Calculated properties

With r2SCAN+rVV10, we obtain for C₄H₃KO₄ (#57) an atomic volume of 11.2 Å^3/atom. Experiment gives C4H3KO4 (Pbcm) a volume of 11.52 Å³/atom (15 K, diffraction). With r2SCAN, we obtain for Sc₂CrC₃ (#55) a magnetic moment per atom of 0.18 μB/atom. With r2SCAN+rVV10, we obtain for Cs2NdTbTe4 (P-3m1) a me* of 0.51 m_e. Calculations on BiMnSnO₆ (#7) with r2SCAN+U yield a slope of ln(magnetic moment) vs. ln(volume) of 0.19 and an inverse volume compressibility of 160 GPa. With r2SCAN+U, we obtain for MgVSiO5 (P1) an energy above the convex hull of 46 meV/atom and a density of 3.69 g/cc. With r2SCAN + SOC, we obtain for 6H-RbMgCl₃ a r2SCAN+SOC band gap of 5.76 eV. With r2SCAN, we obtain for CoPt₂Al₄ (#166) a C11 of 278 GPa, a C12 of 102 GPa, a C13 of 94.5 GPa, a C33 of 281 GPa, a C44 of 83.1 GPa and a C14 of -8.0 GPa. With r2SCAN, we obtain for MnPd5Sn3 (P63/mcm) a density of states at the Fermi energy including spin-orbit interaction of 0.30 per eV per atom. With r2SCAN+U, we obtain for Sr2GaWO6 (P21/c) an atomic volume of 12.2 Å^3/atom. With r2SCAN+U, we obtain for YCrO3 (Pnma) a magnetic moment per atom of 0.00 μB/atom. Calculations on Hf₃Se (#82) with r2SCAN yield a density of states at the Fermi energy including spin-orbit interaction of 0.62 per eV per atom. With r2SCAN, we obtain for Hf₃IrAl₃Ge₂ (#189) a number of electrons in occupied 5d states per Hf atom of 3.1, a barycentre of the filled part of the Hf 5d band referenced to the Fermi energy of -2.95 eV, a number of electrons in occupied 5d states per Ir atom of 8.1, a barycentre of the filled part of the Ir 5d band referenced to the Fermi energy of -4.01 eV, a number of electrons in occupied 3p states per Al atom of 2.2 and a barycentre of the filled part of the Al 3p band referenced to the Fermi energy of -4.62 eV. Calculations on MnPuCl₆ (#12) with r2SCAN+U+rVV10 yield an energy above the convex hull of 35 meV/atom, a density of 4.03 g/cc and a spin-orbit-corrected formation energy per atom of -1.880 eV per atom. With HSE06, we obtain for KBaAmO4 (I4mm) a calculated minimum direct band gap of 3.11 eV. Calculations on RbMnPuCl6 (P-31c) with r2SCAN+U+rVV10 yield a magnetic moment at the Mn site of 4.50 μB, a magnetic moment at the Pu site of -4.70 μB and a magnetic moment at the Cl site of 0.04 μB. Calculations on InSb3F18 (P-3c1) with r2SCAN+rVV10 yield a bulk-to-shear modulus ratio of 1.51, a longitudinal elastic wave velocity (vl) of 3.10 km/s, a shear sound velocity of 1.84 km/s, a mean sound speed of 2.03 km/s, a θD of 255 K and a κ_min of 0.67 W/m·K. Calculations on Ti₂NbMo₃ (#65) with r2SCAN yield a Ti 3d partial density of states at the Fermi level per eV per Ti atom of 1.23, a Nb 4d partial density of states at the Fermi level per eV per Nb atom of 0.69 and a Mo 4d partial density of states at the Fermi level per eV per Mo atom of 1.35. With r2SCAN, we obtain for Ba₂LaAsO₆ (#225) a number of electrons in occupied 4s states per As atom of 0.7, an occupied As 4s band centre relative to the VBM of -8.36 eV, a number of electrons in occupied 4p states per As atom of 1.1, an occupied As 4p band centre relative to the VBM of -4.57 eV, a number of electrons in occupied 2p states per O atom of 5.0 and an occupied O 2p band centre relative to the VBM of -1.80 eV. With r2SCAN+rVV10, we obtain for Ca₄MgTe₅ (#166) a C11 of 76.3 GPa, a C12 of 24.6 GPa, a C13 of 28.3 GPa, a C33 of 74.4 GPa, a C44 of 32.5 GPa and a C14 of 6.1 GPa. Calculations on ordered Hf₀.₅Ti₀.₅CoSb (#6) with r2SCAN shifted to the HSE06 gap yield a n(0) of 4.12, an ε∞ of 16.9, a refractive index n (λ = 589 nm) of 6.31, a birefringence Δn at long wavelengths of 0.011, a 589 nm birefringence of 0.125 and an absorption threshold for vertical transitions at α = 1 μm⁻¹ of 1.99 eV. With r2SCAN, we obtain for La2CeYN4 (P2/m) an electric field gradient (EFG) Vzz at yttrium nuclei of 2.42 ×10²¹ V/m² and a η of the EFG at Y of 0.40. Calculations on ReF₆ (#62) with r2SCAN+rVV10 yield an atomic volume of 13.3 Å^3/atom. With r2SCAN+rVV10, we obtain for C₁₄H₁₂O₂ (#2) an average Bader volume per C atom of 10.4 Å^3, an average Bader volume per H atom of 6.4 Å^3 and an average Bader volume per O atom of 16.2 Å^3. With r2SCAN, we obtain for Ta₆Nb₅ (#12) an optical reflectivity R at 450 nm of 49 %, an optical reflectivity R at 550 nm of 44 %, an optical reflectivity R at 633 nm of 50 % and an optical reflectivity R at 650 nm of 54 %.